[r2SCAN shifted to the HSE06 gap] LaLiSiO4 (#14): real part of the refractive index for E ∥ b at 589 nm = 1.72, index of refraction along c at a wavelength of 589 nm = 1.74, n(589 nm) for E ⊥ bc = 1.76 [expt.: LaLiSiO4 (hexagonal, nepheline type): refractive index 1.87 (at 589 nm, in the basal plane), refractive index 1.843 (at 589 nm, along c)]
[r2SCAN shifted to the HSE06 gap] BaNdCuO5B (#100): no(589 nm) = 2.22, index of refraction along c at a wavelength of 589 nm = 1.87
[r2SCAN shifted to the HSE06 gap] Cr2Sr5N6 (#15): principal index of refraction at λ = 589 nm with vibration direction 22° from c = 2.86, real part of the refractive index for E ∥ b at 589 nm = 2.83, real part of the refractive index at 589 nm with the electric field 34° off the a axis = 3.14
[r2SCAN+rVV10 shifted to the HSE06 gap] Rb2Hg2Te2Se (C2/m): real part of the refractive index at 589 nm with the electric field 15° off the a axis = 2.86, real part of the refractive index for E ∥ b at 589 nm = 2.84, principal index of refraction at λ = 589 nm with vibration direction 51° from c = 3.46
[r2SCAN shifted to the HSE06 gap] GdHS (#194): no(589 nm) = 2.78, index of refraction along c at a wavelength of 589 nm = 2.69
[r2SCAN+rVV10 shifted to the HSE06 gap] ScCe3Rb4S8 (#166): no(589 nm) = 2.13, index of refraction along c at a wavelength of 589 nm = 2.01
[r2SCAN shifted to the HSE06 gap] phenakite-type Be2GeO4: no(589 nm) = 1.70, index of refraction along c at a wavelength of 589 nm = 1.71 [expt.: refractive index 1.72 (powder, at 589 nm, in the basal plane, grain immersion in white light)]
[r2SCAN+U shifted to the HSE06 gap] V3PbCs2F12 (#12): principal index of refraction at λ = 589 nm with vibration direction 53° from c = 1.12, real part of the refractive index for E ∥ b at 589 nm = 1.44, real part of the refractive index at 589 nm with the electric field 16° off the a axis = 1.63
[r2SCAN shifted to the HSE06 gap + SOC] SnBiNaS3 (#11): real part of the refractive index at 589 nm with the electric field 4° off the a axis = 3.41, refractive index at 589 nm nearly normal to the ab plane = 3.60, real part of the refractive index for E ∥ b at 589 nm = 3.86
[r2SCAN+U shifted to the HSE06 gap] SrCo3P3O12 (#74): na(589 nm) = 2.80, real part of the refractive index for E ∥ b at 589 nm = 2.05, index of refraction along c at a wavelength of 589 nm = 2.17
[r2SCAN+rVV10 shifted to the HSE06 gap] C11H12ClN3S2 (P-1): refractive index n at 40° from [010] (λ = 589 nm) = 1.60, real part of the refractive index at 589 nm with the electric field 39° off the a axis = 2.03, principal index of refraction at λ = 589 nm with vibration direction 48° from c = 2.32
[r2SCAN+rVV10 shifted to the HSE06 gap] C2H2N10Rb2 (P21/c): index of refraction along c at a wavelength of 589 nm = 1.63, n(589 nm) for E ⊥ bc = 1.75, real part of the refractive index for E ∥ b at 589 nm = 1.80
[r2SCAN+rVV10 shifted to the HSE06 gap] Ag2Rb4SbP (#38): na(589 nm) = 3.24, real part of the refractive index for E ∥ b at 589 nm = 2.63, index of refraction along c at a wavelength of 589 nm = 3.25
[r2SCAN+U shifted to the HSE06 gap] CoMg30CaO32 (#123): no(589 nm) = 1.71, index of refraction along c at a wavelength of 589 nm = 1.72
[r2SCAN+rVV10 shifted to the HSE06 gap] Sr3GeAs4 (#62): na(589 nm) = 4.27, real part of the refractive index for E ∥ b at 589 nm = 3.72, index of refraction along c at a wavelength of 589 nm = 4.10
[r2SCAN shifted to the HSE06 gap] BaB2TeO6 (#148): no(589 nm) = 2.09, index of refraction along c at a wavelength of 589 nm = 1.94